When Hf₃PbS₁₈Sb₃ScTa₂ (space group P321, trigonal) is calculated with r2SCAN meta-GGA, the G-modulus is 16 GPa and the Young's modulus (Y) is 39 GPa.

When BaMg₂Pd (space group Cmcm, orthorhombic) is calculated with r2SCAN meta-GGA, the G-modulus is 18 GPa and the Young's modulus (Y) is 45 GPa.

We ran r2SCAN meta-GGA on beta-Ge₃N₄ (space group P6₃/m, hexagonal) and found that its G-modulus is 88 GPa and its Young's modulus (Y) is 230 GPa. Experimentally, Ge3N4 (γ, spinel, Fd-3m) has a shear modulus of 141 GPa (nanoindentation).

We ran r2SCAN meta-GGA on GdO₁₉Ta₇ (space group P-6c2, hexagonal) and found that its G-modulus is 53 GPa and its Young's modulus (Y) is 147 GPa.

When Ge₂Pd₅ (space group C2/c, monoclinic) is calculated with r2SCAN meta-GGA, the G-modulus is 24 GPa and the Young's modulus (Y) is 69 GPa.

We ran r2SCAN+rVV10 on tetragonal AgGaS₂ and found that its G-modulus is 18 GPa and its Young's modulus (Y) is 50 GPa. When it is measured, the shear modulus is 19 GPa and the Young's modulus is 52 GPa.

When PW₃ (space group I-42m, tetragonal) is calculated with r2SCAN meta-GGA, the G-modulus is 116 GPa and the Young's modulus (Y) is 309 GPa.

When Rh2SnTe (space group P21/m) is calculated with r2SCAN+rVV10, the G-modulus is 53 GPa and the Young's modulus (Y) is 142 GPa.

We ran r2SCAN meta-GGA on C₁₄Hf₂₁NSb₁₃Tl (space group R3, rhombohedral) and found that its G-modulus is 28 GPa and its Young's modulus (Y) is 68 GPa.

We ran r2SCAN+rVV10 on Br₆Er₃Tb (space group P2/m, monoclinic) and found that its G-modulus is 11 GPa and its Young's modulus (Y) is 27 GPa.

When F₆InLiMg (space group P321, trigonal) is calculated with r2SCAN meta-GGA, the G-modulus is 37 GPa and the Young's modulus (Y) is 94 GPa.

We ran r2SCAN meta-GGA on ZnOsO4 (space group Cmmm) and found that its G-modulus is 77 GPa and its Young's modulus (Y) is 204 GPa.

We ran r2SCAN meta-GGA on AgMn₂Ru (space group P4/nmm, tetragonal) and found that its G-modulus is 46 GPa and its Young's modulus (Y) is 123 GPa.

We ran r2SCAN+rVV10 on Li₂O₄Te (space group Pbcn, orthorhombic) and found that its G-modulus is 57 GPa and its Young's modulus (Y) is 141 GPa.

When N₄TiW₂ (space group Pnnm, orthorhombic) is calculated with r2SCAN meta-GGA, the G-modulus is 199 GPa and the Young's modulus (Y) is 483 GPa.

We ran r2SCAN+rVV10 on Ca₄O₅Pd (space group I4/m, tetragonal) and found that its G-modulus is 76 GPa and its Young's modulus (Y) is 190 GPa.

When KTe₄Y₃ (space group R-3m, rhombohedral) is calculated with r2SCAN+rVV10, the G-modulus is 21 GPa and the Young's modulus (Y) is 55 GPa.

We ran r2SCAN meta-GGA on Al₂Ru₄Si (space group Pnma, orthorhombic) and found that its G-modulus is 107 GPa and its Young's modulus (Y) is 280 GPa.

When La₁₂NaO₂₄Sn₂V (space group R3, rhombohedral) is calculated with r2SCAN meta-GGA, the G-modulus is 33 GPa and the Young's modulus (Y) is 90 GPa.

We ran r2SCAN+rVV10 on PtSiSr (space group P2₁3, cubic) and found that its G-modulus is 30 GPa and its Young's modulus (Y) is 82 GPa.

When spinel Ga₂O₄Zn (space group Fd-3m, cubic) is calculated with r2SCAN+rVV10, the G-modulus is 87 GPa and the Young's modulus (Y) is 229 GPa. Measurements on it find a Young's modulus of 227 GPa (polycrystal).

When B₄O₇Sn (space group Cc, monoclinic) is calculated with r2SCAN meta-GGA, the G-modulus is 20 GPa and the Young's modulus (Y) is 50 GPa.

When Sc3BO6 (space group Pnma) is calculated with r2SCAN meta-GGA, the G-modulus is 86 GPa and the Young's modulus (Y) is 223 GPa.

We ran r2SCAN meta-GGA on PtSi₆Y₂ (space group Cmce, orthorhombic) and found that its G-modulus is 83 GPa and its Young's modulus (Y) is 202 GPa.

When Ba₃GeLa₂S₄ (space group Cm, monoclinic) is calculated with r2SCAN meta-GGA, the G-modulus is 29 GPa and the Young's modulus (Y) is 73 GPa.

We ran r2SCAN+rVV10 on Ga₂NaPt (space group R-3m, rhombohedral) and found that its G-modulus is 25 GPa and its Young's modulus (Y) is 65 GPa.

We ran r2SCAN+rVV10 on GdIn₇Se₁₉Te (space group P2₁, monoclinic) and found that its G-modulus is 7 GPa and its Young's modulus (Y) is 19 GPa.

We ran r2SCAN+U+rVV10 on CFeO₆SeTl (space group R-3, rhombohedral) and found that its G-modulus is 23 GPa and its Young's modulus (Y) is 60 GPa.

When LaMo₆S₂Se₆ (space group R-3, rhombohedral) is calculated with DFT (PBEsol), the G-modulus is 44 GPa and the Young's modulus (Y) is 113 GPa.

When LiCu2P (space group P-3m1) is calculated with DFT-LDA, the G-modulus is 39 GPa and the Young's modulus (Y) is 102 GPa.

When CoCu₂GaSb₂ (space group I2₁2₁2₁, orthorhombic) is calculated with r2SCAN+rVV10, the G-modulus is 33 GPa and the Young's modulus (Y) is 89 GPa.

We ran r2SCAN meta-GGA on CaBiZnVO6 (space group P21) and found that its G-modulus is 53 GPa and its Young's modulus (Y) is 139 GPa.